Computed values

- Ti3Pt11H2 (C222, no. 21): DFT (r2SCAN) volume per atom 14 Å³/atom
- Sr3InRhO6 (R-3c, no. 167): DFT (r2SCAN) formation energy from the elements -2.4 eV/atom
- RbPaO3 (R-3m, no. 166): hybrid DFT (HSE06) calculated E_g (direct) 4.72 eV
- Ba3WO6 (tribarium tungstate) (Fm-3m, no. 225), (111) surface: DFT (r2SCAN) (remark: perhaps lowered by a distortion) surface energy 0.5 J/m^2
- fourfold-coordinated vacancy adjacent to one Y dopant in polar HfO2 at Δμ(O) = −4.5 eV: VASP (PBEsol, Makov-Payne) relaxation energy E_rel of the first electron 1.15 eV, optical trap energy of the first electron 2.83 eV
- ZrAl6 (Cmmm, no. 65): DFT (PBEsol) volume per atom 17 Å³/atom
- USb2 (uranium diantimonide) (P4/nmm, no. 129): DFT (r2SCAN) site magnetic moment (max.) 2.30 Bohr magnetons, μ_0M_s 0.00 T, magnitude of the spin polarisation P at the Fermi energy 0.0 %, magnetic energy difference ΔE = E_other − E_FM (lowest-energy other order) -79 meV per magnetic atom [measured: ordered moment 1.9 μB (for U, at a low temperature, by neutron diffraction, on a single crystal)]
- TiIr (Cmcm, no. 63), (010) surface: DFT (PBE) work function Φ 4.6 eV